DFT results

Measurements on BaZnP2O7 (P-1) find a volume of 13.01 Å³/atom (diffraction). DFT (r2SCAN) gives BaZnP<sub>2</sub>O<sub>7</sub> in C2, No. 5 a volume of 14.4 Å³ per atom.
r2SCAN+U predicts that LiFeP<sub>3</sub>O<sub>9</sub> in P1, No. 1 has a volume of 15.0 Å³ per atom.
r2SCAN+rVV10 predicts that Mn<sub>4</sub>Sb<sub>2</sub>Se in P4<sub>2</sub>/nmc, No. 137 has a volume of 24.9 Å³ per atom.
DFT (r2SCAN) gives La<sub>2</sub>Lu<sub>4</sub>O<sub>9</sub> in C2/m, No. 12 a volume of 14.2 Å³ per atom.
r2SCAN+rVV10 predicts that CsPt2AuSe4 in Cmmm has a volume of 30.9 Å³ per atom.
In experiments on SrNi12B6 (R-3m), the volume is 10.42 Å³/atom (diffraction). DFT (r2SCAN) gives SrNi<sub>12</sub>B<sub>6</sub> in R-3m, No. 166 a volume of 10.1 Å³ per atom.
DFT-PBEsol gives LiFeSn in P4/nmm, No. 129 a volume of 16.3 Å³ per atom.
hybrid DFT (HSE06) predicts that chalcopyrite MgSiAs<sub>2</sub> in I-42d, No. 122 has a volume of 23.4 Å³ per atom.
As measured, NaFeF3 (Cmcm) has a volume of 11.95 Å³/atom (300 K, diffraction). r2SCAN+rVV10 gives orthorhombic perovskite NaFeF<sub>3</sub> a volume of 11.8 Å³ per atom.
DFT-PBE predicts that TiCoGe in P-62m, No. 189 has a volume of 13.8 Å³ per atom.
DFT-PBE predicts that Mg<sub>3</sub>Bi<sub>2</sub> in R32, No. 155 has a volume of 30.4 Å³ per atom.
DFT (r2SCAN) gives TaNb<sub>3</sub>O<sub>5</sub> in I-4m2, No. 119 a volume of 12.3 Å³ per atom.
DFT (r2SCAN) gives KAg<sub>3</sub>S<sub>2</sub> in C2/m, No. 12 a volume of 22.3 Å³ per atom.
vdW-DF3-opt2 predicts that WO<sub>2</sub>Br<sub>2</sub> in Cc, No. 9 has a volume of 22.3 Å³ per atom.
In the lab, TlI (Pm-3m) shows a volume of 36.99 Å³/atom (diffraction). DFT (r2SCAN) predicts that TlI in F-43m, No. 216 (no spin) has a volume of 61.3 Å³ per atom.
DFT (r2SCAN) predicts that KSi<sub>3</sub>AsSe<sub>5</sub> in Cm, No. 8 has a volume of 30.5 Å³ per atom.
r2SCAN+rVV10 predicts that Na<sub>2</sub>WReO<sub>6</sub> in P2<sub>1</sub>/c, No. 14 has a volume of 11.2 Å³ per atom.
HSEsol predicts that Cs2AgIBr2 in Pnma has a volume of 40.3 Å³ per atom.
As measured, InSeI (I41/a) has a volume of 36.45 Å³/atom (diffraction). r2SCAN+rVV10 predicts that InSeI in P3m1, No. 156 has a volume of 31.1 Å³ per atom.
rev-vdW-DF2 gives PdGeI6 in R-3 a volume of 37.9 Å³ per atom.
r2SCAN+D4 gives LiGeI3 in R3m a volume of 34.8 Å³ per atom.
DFT (r2SCAN) gives LuMgAu<sub>2</sub> in Fm-3m, No. 225 a volume of 19.6 Å³ per atom.
DFT (r2SCAN) gives LiRhGe in P4/nmm a volume of 16.7 Å³ per atom.
DFT-PBE predicts that KLiBeF<sub>4</sub> in P6<sub>3</sub>, No. 173 has a volume of 14.3 Å³ per atom.